r2SCAN+U predicts that Na2Mn(CO3)(PO4) (P21/m) has an electron effective mass along [010] of 0.80 m0, an effective electron mass at 7° to the c direction of 15 m0 and an electron effective mass at 7° from the normal to the bc plane of 19 m0.
r²SCAN gives La₄PtAgAu₂ (#166) a La-5d N(EF) per eV per La atom of 1.08, a La-4f N(EF) per eV per La atom of 0.14, a Pt-5d N(EF) per eV per Pt atom of 0.20, an Ag-4d N(EF) per eV per Ag atom of 0.074 and an Au-5d N(EF) per eV per Au atom of 0.094.
r²SCAN gives Mn₂PdN (#59) a volume of 12 Å³/atom.
r²SCAN gives Hf₂PdGe₂ (#12) a hafnium 5d occupation number per atom of 3.1, an occupied Hf 5d band centre relative to EF of -2.55 eV, a palladium 4d occupation number per atom of 9.2, an occupied Pd 4d band centre relative to EF of -4.23 eV, a germanium 4s occupation number per atom of 1.3 and an occupied Ge 4s band centre relative to EF of -9.79 eV.
r2SCAN + SOC gives Ba₁₄Sn₃As₁₂ (#146) a magnitude of the valence-band spin splitting of 7 meV, a VB spin-splitting coefficient α of 0.16 eV Å, a spin splitting of the conduction band of 12 meV and a linear spin-splitting coefficient of the conduction band of 0.10 eV Å.
r2SCAN+rVV10 predicts that La4P2TeSe (P2/m) has a ρ × λ (worst axis) of 30.3 ×10⁻¹⁶ Ω m².
r²SCAN gives LaY₂In (#71) a spectral position of the reflectivity minimum of 420 nm and a reflectivity at the bottom of the spectral dip of 51 %.
r²SCAN gives Ba₂RuIrO₆ (#166) a mean Bader basin volume V_Bader of Ba of 21.9 Å3, a mean Bader basin volume V_Bader of Ru of 10.1 Å3, a mean Bader basin volume V_Bader of Ir of 12.1 Å3 and a mean Bader basin volume V_Bader of O of 11.9 Å3.
r²SCAN predicts that LiMgPd₂In₂ (#164) has a perceptual lightness L* of 77, an a* of 5, a yellowness (b*) of 2 and a metric chroma C*ab of 6.
r2SCAN+rVV10 gives Ca4InSnP2 (Amm2) an average Bader charge of Ca of 1.40 e, an average Bader charge of In of -0.63 e, an average Bader charge of Sn of -0.99 e and an average Bader charge of P of -1.99 e.
r²SCAN predicts that V₃Mn₂Al₂ (#166) has a net magnetization of 0.0 μB/atom.
r2SCAN+rVV10 predicts that C₂₂H₁₈CoN₂O₁₀ (#2) has an elastic tensor component C11 of 32.6 GPa, an elastic tensor component C12 of 22.6 GPa, an elastic tensor component C13 of 22.3 GPa, an elastic tensor component C22 of 80.5 GPa, an elastic tensor component C23 of 56.7 GPa and an elastic tensor component C33 of 107 GPa.
r2SCAN+rVV10 shifted to the HSE06 gap gives Tl₂CdNpS₄ (#10) a refractive index (589 nm, nearly ⊥ bc plane) of 3.01, a refractive index nb at 589 nm of 3.09 and a refractive index at 589 nm at 10° to the c axis of 3.19.
r²SCAN gives Pb₂HgNpO₈ (#65) a nearest-neighbour Np–O distance of 2.01 Å, a nearest-neighbour Pb–O distance of 2.16 Å and a nearest-neighbour Hg–O distance of 2.22 Å.
r2SCAN+U+rVV10 predicts that CrSbO₂F₆ (#2) has a mean Bader basin volume V_Bader of Cr of 6.5 Å3, a mean Bader basin volume V_Bader of Sb of 8.4 Å3, a mean Bader basin volume V_Bader of O of 13.7 Å3 and a mean Bader basin volume V_Bader of F of 13.9 Å3.
r2SCAN+U predicts that Sr3Mn2TaO9 (P-3m1) has an E_hull of 0.0 meV atom⁻¹, a density of 6.45 g/cm3 and a DFT+SOC formation energy of -2.911 eV atom⁻¹.
r2SCAN+rVV10 predicts that C3H3AgN2 (Pbca) has a volume of 11 Å³/atom. In the lab, it shows a volume of 11.54 Å³/atom (293 K, diffraction).
r²SCAN predicts that CaAuZn₂Ga (#44) has a perceptual lightness L* of 88, an a* of -1, a yellowness (b*) of 6 and a metric chroma C*ab of 6.
r²SCAN predicts that CeCo₃B₂ (#191) has a formation energy of -0.4 eV atom⁻¹.
r2SCAN + SOC gives Pa₂O₃Br₄ (#12) a magnitude of the valence-band spin splitting of 0.00 meV, a VB spin-splitting coefficient α of 0.00 eV Å, a spin splitting of the conduction band of 0.00 meV and a linear spin-splitting coefficient of the conduction band of 0.00 eV Å.
r2SCAN+U predicts that Ni₂FePdO₆ (#146) has an electric field gradient Vzz at Fe of 2.13 ×10²¹ V/m² and an iron electric field gradient (EFG) asymmetry parameter of 0.00.
r²SCAN gives Ba2CuF6 (I4/mmm) a valence-band separation Ev1 − Ev2 within the VBM spin channel of 0.83 eV.
r²SCAN gives Pu₃PbH (#221) a nearest-neighbour Pu–H distance of 2.44 Å and a nearest-neighbour Pu–Pb distance of 3.45 Å.
r2SCAN+rVV10 predicts that C₁₆H₆O₈Zn₂ (#15) has an oxygen 2p occupation number per atom of 4.8 and a mean energy of the filled oxygen 2p states measured from the valence band edge of -3.63 eV.